Simulation summary

monoclinic Ge2Sb2Te5 (010) (Cm), 12.0 Å slab by DFT-r2SCAN -> valence band maximum below the vacuum level 4.64 eV
trigonal LuF3 (10-10) (P-3m1), 16.5 Å slab by PBE+D3(BJ) -> valence band maximum below the vacuum level 8.84 eV
wurtzite InSb (11-20), 6.8 Å slab by DFT-PBE -> valence band maximum below the vacuum level 4.84 eV [measured: InSb (F-43m): ionisation energy 4.8 eV (sum of gap and electron affinity)]
Rh2O3(II)-type In2O3 (010), 11.2 Å slab by DFT-PBEsol -> valence band maximum below the vacuum level 6.30 eV [measured: In2O3 (Ia-3): ionisation energy 8.15 eV]
ordered Zr0.5Ti0.5Se0.5S2.5, 2D sheet by DFT (LDA) (remark: doubtful) -> valence band maximum below the vacuum level 5.89 eV
tetragonal ZrO2 (100), 21.7 Å slab by DFT-PBE -> valence band maximum below the vacuum level 5.89 eV
trigonal Ga2AlP3 (11-20) (P3m1), 7.8 Å slab by DFT-PBEsol -> valence band maximum below the vacuum level 5.54 eV
CuPt-type In0.5Ga0.5P (11-20), 8.0 Å slab by PBE+D3 -> valence band maximum below the vacuum level 5.33 eV
trigonal Sc2GaN3 (10-10) (P-3m1), 10.8 Å slab by DFT-PBEsol -> valence band maximum below the vacuum level 4.35 eV
orthorhombic KAuS (100) (Cmcm), 15.7 Å slab by WC -> valence band maximum below the vacuum level 4.29 eV
tetragonal ordered Ga0.5Al0.5N (110) (P4/mmm), 8.3 Å slab by PBE+D3(BJ) -> valence band maximum below the vacuum level 4.32 eV
GaAl4As5 (Cm), (010) surface, 6.0 Å film by DFT-PBEsol -> valence band maximum below the vacuum level 5.31 eV
rhombohedral Cs2O (11-20) (R-3m), 8.5 Å slab by DFT-PBE -> valence band maximum below the vacuum level 2.05 eV
trigonal Ga3PAsSb (11-20) (P3m1), 8.1 Å slab by DFT-HSE06 -> valence band maximum below the vacuum level 5.28 eV
SiS2, 2D sheet by DFT-PBEsol -> valence band maximum below the vacuum level 6.61 eV
InP (110), 6.3 Å slab by DFT-r2SCAN -> valence band maximum below the vacuum level 5.43 eV [measured: ionisation energy 5.69 eV (zincblende, (110) face, 300 K, photoemission)]
monoclinic ordered Hf0.5Ti0.5Se2 (010) (Pc), 6.5 Å slab by DFT-PBEsol -> valence band maximum below the vacuum level 6.04 eV
rutile SnO2 (100) (P42/mnm), 9.5 Å slab by revPBE -> valence band maximum below the vacuum level 7.73 eV [measured: SnO2 (rutile, P42/mnm): ionisation energy 8.5 eV]
rhombohedral ordered InP0.5As0.5 (11-20) (R3m), 4.2 Å slab by PBEsol+D3 -> valence band maximum below the vacuum level 5.26 eV
4H-SiC (10-10), H-terminated 8.0 Å slab by DFT-PBEsol -> valence band maximum below the vacuum level 5.01 eV
rhombohedral Bi2Se3, 2D sheet, 2-layer stack by PBE+D3(BJ) -> valence band maximum below the vacuum level 5.55 eV
monoclinic ordered GeSe0.5Te0.5 (P21/m), 2D sheet, 2-layer stack by DFT (LDA) -> valence band maximum below the vacuum level 4.35 eV
HfSSe (P21/m), sheet, 1 layer by HSE06@PBE -> valence band maximum below the vacuum level 6.33 eV
rhombohedral InSe (R3m), 2D sheet, 3-layer stack by HSE06@PBE -> valence band maximum below the vacuum level 5.81 eV